As₂In₅NP₂ (R3m)
functional: r²SCAN50
calculated minimum direct band gap: 1.438 eV

AuCs₅O₂Te (P4/mmm)
functional: HSE06
calculated minimum direct band gap: 2.240 eV

ZrS2 (P63mc), +1% uniaxial strain along [11-20]
functional: HSE06+D3
calculated minimum direct band gap: 2.498 eV
E(ε) − E(0): 0.854 meV per atom
applied uniaxial stress (σ > 0 for tension): 1.261 GPa

As₄CaMg₅ (P3̄m1), -4.5% biaxial strain in (101̄0), no Poisson relaxation
functional: r²SCAN-L
calculated minimum direct band gap: 2.120 eV

Cd3HgSe4 (R3m)
functional: r²SCAN+D4
calculated minimum direct band gap: 0.421 eV

Cd5ZnSe6 (P3m1), on the lattice of Cd5ZnS6
functional: optB88-vdW
calculated minimum direct band gap: 0.986 eV

Mg₂Pb₃S₃Se₂ (R3̄m), (101̄0) plane strained biaxially by +2%
functional: HISS
calculated minimum direct band gap: 1.728 eV
E(ε) − E(0): 6.278 meV per atom
average in-plane stress (σxx + σyy)/2 (tensile > 0): 2.068 GPa

CrGe₂ (P6₂22)
functional: HSE06
calculated minimum direct band gap: 1.295 eV

BaS₄SrZr (P2₁/m), same cell size and shape as BaSrTiS₄
functional: r2SCAN
calculated minimum direct band gap: 2.683 eV

CsRbS (P4₂/mmc)
functional: HSE06
calculated minimum direct band gap: 2.821 eV

KScZr2O6 (Imm2)
functional: PBEsol+U
calculated minimum direct band gap: 3.723 eV

R-Nb2O5 (C2/m), +1% uniaxial strain along [010]
functional: DD-r²SCANH
calculated minimum direct band gap: 5.148 eV
lab value: unstrained Nb2O5 (orthorhombic T-phase, Pbam): band gap 3.42 eV (powder, UV-vis spectroscopy)

Al₂Ga₂P₃Sb (R3m), applied [0001]–[11̄00] shear of +2.25%
functional: LDA
remark: doubtful: the gap is so narrow that the bands may be crossed or inverted
calculated minimum direct band gap: 0.088 eV

S₆SnTiZr (Cm), (001) plane strained biaxially by -0.8%
functional: HSE06+D3(BJ)
calculated minimum direct band gap: 1.285 eV
E(ε) − E(0): 0.923 meV per atom
average in-plane stress (σxx + σyy)/2 (tensile > 0): -0.897 GPa

AlGa₃NP₃ (Pmm2)
functional: evGW@r²SCAN
calculated minimum direct band gap: 1.796 eV

KScSe2 (R-3m)
functional: HSE06
calculated minimum direct band gap: 3.102 eV

Cs₃O₄V (I4̄2m)
functional: PBEsol
calculated minimum direct band gap: 3.299 eV

I₅Li₂Rb₃ (Immm)
functional: r2SCAN
remark: doubtful: the cell's symmetry or starting geometry may have kept it from a lower structure
calculated minimum direct band gap: 4.215 eV

BiO₆ScSr₂ (R3̄)
functional: HSE06
calculated minimum direct band gap: 3.967 eV

BrCaI₂K (P1), (001) plane strained biaxially by +2%
functional: HSE06
calculated minimum direct band gap: 4.974 eV

GeMgN₂ (I4̄2d)
functional: PBEsol
calculated minimum direct band gap: 2.570 eV
lab value: GeMgN2 (Pna21): band gap 4.28 eV (film, optical transmittance)

I₆MgRbSb (P312), under 6 GPa
functional: RS-DDH
calculated minimum direct band gap: 3.135 eV

AsKNaRb (F4̄3m)
functional: TASK
calculated minimum direct band gap: 1.925 eV

HfZrNiS4 (Cm)
functional: LAK
calculated minimum direct band gap: 0.343 eV

wurtzite GaP, (101̄0) plane strained biaxially by +1.2%
functional: TASK
calculated minimum direct band gap: 2.251 eV
lab value: GaP (P63mc): band gap 2.19 eV (nanostructure, film, 10 K, photoluminescence excitation)

BePbTe₃Zn (Cc), same cell size and shape as BeZnCdTe₃
functional: BLYP
calculated minimum direct band gap: 1.158 eV

SSeTi (Pnma)
functional: r2SCAN
remark: doubtful: the gap is so narrow that the bands may be crossed or inverted
calculated minimum direct band gap: 0.312 eV

Al6P5As (P3m1), at 0.5 GPa
functional: LDA
calculated minimum direct band gap: 2.141 eV

GaLiSSe (I2₁2₁2₁), (001) plane strained biaxially by -1.5%
functional: HSE06
calculated minimum direct band gap: 3.703 eV
E(ε) − E(0): 1.446 meV per atom
average in-plane stress (σxx + σyy)/2 (tensile > 0): -0.726 GPa

AsGaIn₃P₃ (Cm), (001) plane strained biaxially by +2.4%
functional: GW (G0W0 from r²SCAN)
calculated minimum direct band gap: 0.846 eV

monoclinic Ga₂S₃, -1.5% [010] uniaxial strain, lateral dimensions fixed
functional: rev-vdW-DF2
calculated minimum direct band gap: 1.711 eV
lab value: unstrained Ga2S3 (Cc): band gap 3.2 eV

Ag₂CdGeS₄ (I4̄2m), uniaxially strained by -2% along [100]
functional: PBEsol
calculated minimum direct band gap: 0.399 eV
lab value: unstrained Ag2CdGeS4 (orthorhombic, Pna2_1, Pna21): band gap 2.32 eV